DFT results

At the OFR2 level, CuAlSiSe₄ (I4̄) (remark: doubtful) shows a hole effective mass mh* harmonically averaged over directions of 0.529 mₑ.
At the AM05 level, Ti2Zn (P63/mmc) shows a density of states N(E) averaged over approximately EF ± 0.2 eV of 1.686 states/eV per atom.
Experimentally, unstrained GeO2 (rutile, P42/mnm) has a band gap of 4.6 eV (single crystal, spectroscopic ellipsometry). At the WC level, α-PbO2-type germanium dioxide (under biaxial strain of +0.75% in the (001) plane) shows a calculated lowest direct bandgap of 1.910 eV.
At the LDA (VWN) level, Li2CaOS (P4/mmm) shows an average electron effective mass of 0.44 mₑ.
As measured, unstrained BP (zinc blende, F-43m) has a highest zone-centre phonon of 794 cm⁻¹ (300 K, Raman scattering). At the GFN1-xTB (tight binding) level, wurtzite boron phosphide (P6₃mc) (under biaxial strain of +2.25% in the (112̄0) plane) (remark: without LO-TO splitting) shows a maximum zone-center phonon frequency (no LO-TO splitting) of 770 cm^-1.
According to vdW-DF-cx, SrRu₂GeAs (I4mm) has a density of states N(E) averaged over approximately EF ± 0.4 eV of 0.520 states/eV per atom.
At the DFT-r2SCAN level, Ba3B2Ti3O12 (P-62m) (+1.6% biaxial strain in the (0001) plane, other dimensions held) shows a strain energy per atom of 6.812 meV per atom and a mean biaxial stress (tension positive) of 5.080 GPa.
At the DFT-PBEsol level, TiCu2 (P6/mmm) shows a ρ(300 K) of 22.3 μΩ cm.
At the DFT-PBEsol level, FeMo3Al2 (P3m1) (remark: not the ground state) shows a net spin moment of 0.27 Bohr magnetons per atom.
At the r2SCAN+rVV10 level, Sn₂PtS₆ (P3̄1m) shows an average volume per atom of 22.1 Å³/atom.
At the DFT-r2SCAN level, LaLiO₂ (R3̄m) shows an average volume per atom of 17.9 Å³/atom.
At the DFT-HSE06 level, CuInSb (Fmmm) shows a density of states N(E) averaged over approximately EF ± 0.2 eV of 0.288 states/eV per atom.